{"compound": "SrCuMnAs2", "space_group": "I-4m2", "method": "GGA-PBEsol", "average volume per atom [A^3/atom]": 19.4}
{"compound": "CoPt₂Si₆", "space_group": "I4/mmm, #139", "method": "GGA-PBEsol", "volumetric mass density [g/cc]": 7.768, "mean NN distance [Å]": 2.395, "lattice constant a [Å]": 3.883, "lattice constant c [Å]": 17.51, "avg. NN distance at the Pt site (8 neighbors) [Å]": 2.482}
{"compound": "Ga₆AlSb₇", "space_group": "Imm2, #44", "system": "at 3 GPa", "method": "GGA-PBEsol", "remark": "doubtful", "electron band mass [m₀]": 0.12}
{"compound": "ordered GaTe₀.₇₅S₀.₂₅", "space_group": "Cmmm, #65", "method": "PET-OMAD-S (machine-learned potential)", "E_f [eV atom⁻¹]": -0.26}
{"compound": "ordered Ga₀.₂₅Al₀.₇₅N", "space_group": "Cm, #8", "method": "HSE06@PBE", "calculated band gap Eg [eV]": 4.85, "lab value": "Ga0.25Al0.75N (alloy, P63mc): band gap = 5.2 eV (film, doped, 295 K, photoluminescence)"}
{"compound": "NbTiO₄", "space_group": "P4/mmm, #123", "method": "PBE+U", "net magnetic moment μ [μB/atom]": 0.17}
{"compound": "CaMn₂Pb₂", "space_group": "I4/mmm, #139", "system": "spins ferromagnetic", "method": "r2SCAN+rVV10", "N(E) within ~0.4 eV of EF [states/eV per atom]": 0.457, "spin polarization near the Fermi level [%]": -17.58, "largest local magnetic moment (spin contribution) [μ_B]": 4.077}
{"compound": "Ge3Si3N8", "space_group": "C2", "system": "+2.4% biaxial strain in the (010) plane", "method": "GGA-PBE", "remark": "doubtful", "mh* (harmonic average over directions) [m₀]": 1.473}
{"compound": "Co2Pd", "space_group": "P-3m1", "system": "+1.5% biaxial strain in the (0001) plane", "method": "GGA-PBE", "calculated band gap Eg [eV]": 0.00}
{"compound": "GaBNAs", "space_group": "P3m1, #156", "method": "r2SCAN+rVV10", "E_f [eV atom⁻¹]": -0.33}
{"compound": "ordered HgS₀.₂₅Se₀.₇₅", "space_group": "Cm, #8", "method": "Stillinger-Weber (force field)", "K0 [GPa]": 55}
{"compound": "Ba₂TiSnO₆", "space_group": "Amm2, #38", "system": "+0.8% uniaxial strain along [001]", "method": "GGA-PBEsol", "electron band mass [m₀]": 0.43}
{"compound": "HfZrTi2O8", "space_group": "I-4", "method": "GW (G0W0@PBEsol)", "calculated band gap Eg [eV]": 5.03}
{"compound": "ScSbS3", "space_group": "Immm", "system": "at 4 GPa", "method": "LDA", "calculated band gap Eg [eV]": 0.00}
{"compound": "Ge₂SbScS₅", "space_group": "P3m1, #156", "method": "vdW-DF-C09", "mh* (harmonic average over directions) [m₀]": 0.559}
{"compound": "PbGeSSe", "space_group": "Pmc21", "system": "-0.5% biaxial strain in the (010) plane", "method": "LAK", "remark": "doubtful: it relaxed to a cell whose proportions differ from the given one's by over 8%", "calculated band gap Eg [eV]": 1.31}
{"compound": "Cu3Au-type TaIr₃", "method": "GGA-PBE", "average volume per atom [A^3/atom]": 15.1, "lab value": "volume = 14.70 Å³/atom (diffraction)"}
{"compound": "Ca₃BiCl₃", "space_group": "Pm3̄m, #221", "method": "r²SCAN", "E_f [eV atom⁻¹]": -2.06}
{"compound": "La₂ScRuO₆", "space_group": "P4/mmm, #123", "method": "SevenNet-l3i5 (machine-learned potential)", "remark": "without LO-TO splitting", "highest phonon wavenumber at q = 0 (without LO–TO splitting) [cm⁻¹]": 758}
{"compound": "Sr4ZrTi3O12", "space_group": "Pmmm", "system": "-0.5% biaxial strain in the (010) plane", "method": "GGA-PBEsol", "calculated band gap Eg [eV]": 2.02}
{"compound": "ordered Sn₀.₄Ge₀.₂Si₀.₄", "space_group": "Imm2, #44", "method": "PET-OMAD-S (machine-learned potential)", "E_f [eV atom⁻¹]": 0.11}
{"compound": "Te-I", "method": "rev-vdW-DF2", "remark": "doubtful: so small a gap may close between the k-points", "calculated band gap Eg [eV]": 0.03, "lab value": "band gap = 0.33 eV (0 K)"}
{"compound": "ordered Ga₀.₅Al₀.₅P", "space_group": "P4̄m2, #115", "system": "+3% uniaxial strain along [100], other dimensions held", "method": "SevenNet-0 (machine-learned potential)", "E(ε) − E(0) [meV/atom]": 7.100, "uniaxial tensile stress (negative in compression) [GPa]": 3.637}
{"compound": "ordered Sn₁.₅Ge₀.₅C", "space_group": "Imm2, #44", "method": "GGA-PBEsol", "N(E) within ~0.2 eV of EF [states/eV per atom]": 0.104}
{"compound": "MoTi₃V₂N₆", "space_group": "Pmm2, #25", "method": "GGA-PBEsol", "N(E) within ~0.4 eV of EF [states/eV per atom]": 0.597}
{"compound": "In₄NSb₃", "space_group": "P4̄m2, #115", "method": "PET-MAD-S 1.6 (machine-learned potential)", "elastic stiffness constant C44 [GPa]": 28.49, "Poisson's ratio (Hill)": 0.327, "empirical Vickers hardness estimate [GPa]": 3.271, "longitudinal wave speed cL in a polycrystal [km/s]": 3.737, "speed of sound (shear waves, polycrystal) [km/s]": 1.896, "Debye temperature from elastic constants [K]": 206.2}
{"compound": "Sn₂OS", "space_group": "P4̄m2, #115", "method": "rev-vdW-DF2", "remark": "doubtful: the gap is so narrow that the bands may be crossed or inverted", "calculated minimum vertical band gap [eV]": 0.407}
{"compound": "VTe₂", "system": "2D slab", "method": "GGA-PBEsol", "mean NN distance [Å]": 2.666, "thickness t measured between outermost atomic centres [Å]": 3.487, "lattice constant a [Å]": 3.492, "avg. NN distance at the Te site (3 neighbors) [Å]": 2.666}
{"compound": "NaCl-type AgI", "method": "LDA", "remark": "without LO-TO splitting", "highest phonon wavenumber at q = 0 (without LO–TO splitting) [cm⁻¹]": 78, "lab value": "AgI (P63mc): highest zone-centre phonon = 112 cm⁻¹ (nanostructure, Raman scattering)"}
{"compound": "Pd₄GeGa", "space_group": "P6̄m2, #187", "system": "on the lattice of Pd4GeSi", "method": "GGA-PBEsol", "mean NN distance [Å]": 2.547, "avg. NN distance at the Ga site (3 neighbors) [Å]": 2.432}
{"compound": "SrMnSi₃O₉", "space_group": "P6̄c2, #188", "method": "r²SCAN", "net magnetic moment μ [μB/atom]": 0.00}
{"compound": "TiN", "space_group": "P6₃/mmc, #194", "method": "r²SCAN", "total DOS at the Fermi energy [states/eV per atom]": 0.509}